GGA-PBEsol predicts that orthorhombic NiCuAl (space group Cmcm, No. 63) ((010) biaxial strain, ε = -1.2%) has an electronic DOS in a window of about ±0.2 eV centered on the Fermi energy of 0.284 states/eV per atom, a strain energy of 3.276 meV/atom and an average of the two in-plane principal stresses (tension taken as positive) of -3.899 GPa.
GGA-PBEsol predicts that orthorhombic Ag$_{2}$ZnSiSe$_{3}$S (space group Pmn2$_{1}$, No. 31) has an isotropic shear modulus μ (Hill approximation) of 19.10 GPa, a VRH-averaged elastic modulus E of 51.97 GPa, a highest zone-center phonon frequency of the computed cell of 477.3 1/cm, a mixing energy relative to Ag$_{2}$ZnSiS$_{4}$ and Ag$_{2}$ZnSiSe$_{4}$ in the Pmn21 structure of -4.340 meV/atom, a Poisson's ratio ν$_{H}$ in the Hill approximation of 0.360 and a speed of sound (longitudinal, polycrystalline) of 4.060 km/s.
r²SCAN predicts that orthorhombic Mo$_{3}$Al (space group Immm, No. 71) has a density of 8.507 g/cm³, a mean nearest-neighbor separation of 2.654 Å, a unit cell dimension a of 3.173 Å, a unit cell dimension b of 4.408 Å, a c of 8.788 Å and an average Al-site bond length (14 nearest neighbors) of 2.896 Å. In experiments on Mo3Al (Pm-3n), the density is 8.619 g/cm³ (X-ray).
r²SCAN predicts that orthorhombic V$_{3}$TiC$_{4}$ (space group Cmmm, No. 65) has a computed E$_{gap}$ of 0.00 eV.
PBE0+SOC gives rhombohedral In$_{2}$GaAlN$_{4}$ (space group R3m, No. 160) an atomic volume of 13.1 Å³/atom.
MACE-MPA-0 (machine-learned potential) gives monoclinic Sr$_{2}$ZnPAs (space group P2$_{1}$/m, No. 11) an atomic volume of 28.4 Å³/atom.
r²SCAN gives tetragonal BaSrGa$_{2}$Ge$_{2}$ (space group P4mm, No. 99) a density of 5.128 g/cm³, a mean nearest-neighbor separation of 2.922 Å, a unit cell dimension a of 4.734 Å, a c of 7.365 Å and an average Ge-site bond length (4 nearest neighbors) of 2.756 Å.
B3PW91 predicts that cubic perovskite strontium metasilicate has a frequency of the lowest Γ-point optical mode (negative values denote imaginary frequencies) of 249.8 1/cm.
GGA-PBEsol predicts that tetragonal Lu$_{2}$N (space group I4$_{1}$/amd, No. 141) has an atomic volume of 18.0 Å³/atom.
HSE12 predicts that trigonal In$_{2}$GaAs$_{2}$Sb (space group P3m1, No. 156) (+1.6% [0001] uniaxial strain) has a computed E$_{gap}$ of 0.00 eV.
GGA-PBEsol predicts that MgHg4Se4Te (space group I-4m2) (+3.6% biaxial strain in the (001) plane) has a computed E$_{gap}$ of 0.00 eV.
GGA-PBEsol predicts that TiHfMoC3 (space group Imm2) has a speed of sound (longitudinal, polycrystalline) of 7.793 km/s, a transverse sound velocity v$_{t}$ of the polycrystalline aggregate of 4.693 km/s and a θ$_{D}$ from the mean sound velocity of 701.7 K.
PET-OMat-S+D3(BJ) (machine-learned potential) predicts that orthorhombic Cd$_{4}$HgS$_{3}$Se$_{2}$ (space group Imm2, No. 44) has an atomic volume of 26.7 Å³/atom.
HSE12s predicts that rhombohedral Ga$_{4}$BP$_{4}$Sb (space group R3m, No. 160) (pressure: 12 GPa) has a computed E$_{gap}$ of 0.00 eV.
HSE06 gives orthorhombic LaBiAl$_{2}$O$_{6}$ (space group Imm2, No. 44) (+3% [100] uniaxial strain) a computed lowest direct bandgap of 5.057 eV, a strain energy of 8.877 meV/atom and a σ (uniaxial, tension positive) of 8.499 GPa.
GGA-PBEsol gives trigonal In$_{3}$NAsSb (space group P3m1, No. 156) (+1% [1$\bar{1}$00] uniaxial strain) an atomic volume of 25.5 Å³/atom.
SevenNet-0+D3(BJ) (machine-learned potential) gives triclinic Mg$_{2}$Cd$_{2}$Se$_{2}$TeS (space group P1, No. 1) a formation energy from the elements of -0.87 eV atom⁻¹.
PET-OMat-S+D3(BJ) (machine-learned potential) predicts that orthorhombic sodium metaborate (space group Cmc2$_{1}$, No. 36) (+1.5% [010] uniaxial strain) (remark: doubtful: it relaxed to a cell whose proportions differ from the given one's by over 8%) has an atomic volume of 12.7 Å³/atom. As measured, unstrained NaBO2 (R-3c) has a volume of 11.08 Å³/atom (diffraction).
HSE06 gives rhombohedral Ba$_{2}$InRh$_{3}$O$_{8}$ (space group R3m, No. 160) a highest zone-center phonon frequency of the computed cell of 598.6 1/cm.
PBE0 predicts that monoclinic Be$_{2}$Hg$_{4}$TeSe$_{5}$ (space group Cm, No. 8) ((001) biaxial strain, ε = -4.5%) has a computed lowest direct bandgap of 1.621 eV.
SOGGA predicts that TiTaHfRu3 (space group P3m1) has an electronic DOS in a window of about ±0.2 eV centered on the Fermi energy of 0.606 states/eV per atom.
HSE06+D3(BJ) predicts that monoclinic InSiTe$_{2}$S (space group C2, No. 5) has a computed E$_{gap}$ of 0.97 eV.
HSE06 gives tetragonal MgHgS$_{2}$ (space group P$\bar{4}$m2, No. 115) a computed E$_{gap}$ of 1.98 eV.
GGA-PBEsol gives tetragonal barium orthogermanate (space group I4/mmm, No. 139) (remark: without LO-TO splitting) a highest optical phonon frequency at Γ of 520 1/cm.